Calculated properties

Within HSE06@PBE, In2SSe (space group #160) is found to have a calculated widest gap near the Fermi level of 1.070 eV and a calculated gap between filled and empty levels of 1.070 eV. N substituting for O (3-fold site) in ZrO2 (space group Pca21) (12.5% N) was studied in MS2, where its calculated widest gap near the Fermi level equals 1.799 eV and its calculated gap between filled and empty levels equals 1.381 eV. Measurements on undoped ZrO2 (phase not stated) find a band gap of 5.6 eV. Within GGA-PBE, a neutral O vacancy in α-cristobalite O2Si (space group #92) (supercell of 24 atoms) is found to have a calculated widest gap near the Fermi level of 5.537 eV and a calculated gap between filled and empty levels of 5.537 eV. As measured, undoped O2Si (amorphous, fused silica) has a band gap of 9.0 eV (298 K). In2GaPAs2 (space group Cm) was studied in r²SCAN+D4, where its calculated widest gap near the Fermi level equals 0.644 eV and its calculated gap between filled and empty levels equals 0.644 eV. Within WC, AlGaO3 (space group #155) is found to have a calculated widest gap near the Fermi level of 4.056 eV and a calculated gap between filled and empty levels of 4.056 eV. Experiment gives AlGaO3 (alloy, R-3c) a band gap of 6.45 eV (film, XPS energy-loss onset). Within HSE03, Ge replacing B (site 1 of 4) in AlB4GaN6 (space group #6) (1-in-8 replacement) is found to have a calculated widest gap near the Fermi level of 1.304 eV, a calculated gap between filled and empty levels of 0.228 eV, a net spin moment of the cell of 0.997 μB and a largest spin moment on one atom of 0.114 μB. A neutral Al vacancy in Al3GaP4 (space group #215) (supercell of 32 atoms) was studied in HSE06 (remark: doubtful), where its calculated widest gap near the Fermi level equals 1.124 eV, its net spin moment of the cell equals 3 μB and its largest spin moment on one atom equals 0.304 μB. N7Sc4Y3 (space group #12) was studied in r²SCAN+D3(BJ), where its calculated widest gap near the Fermi level equals 0.423 eV and its calculated gap between filled and empty levels equals 0.423 eV. Within rev-vdW-DF2, a neutral Te interstitial in Mo2SeTe3 (space group P3m1) (24-atom cell) (remark: doubtful: the cells may differ in a second way, such as a distortion that only some of them made, so their differences needn't come from the stated change) is found to have a calculated widest gap near the Fermi level of 0.418 eV and a calculated gap between filled and empty levels of 0.418 eV. AlAs6Ga3In2 (space group #6) was studied in HSE06@PBE, where its calculated widest gap near the Fermi level equals 0.940 eV and its calculated gap between filled and empty levels equals 0.940 eV. A sheet of Sb2Se3 was studied in HSE06@PBE, where its calculated widest gap near the Fermi level equals 1.034 eV and its calculated gap between filled and empty levels equals 1.034 eV. Within GGA-PBE, a neutral S vacancy (site 2 of 3) in monoclinic Ga2S3 (supercell of 30 atoms) is found to have a calculated widest gap near the Fermi level of 1.353 eV and a calculated gap between filled and empty levels of 1.353 eV. When undoped Ga2S3 (α, monoclinic, Cc) is measured, the optical gap is 3.44 eV.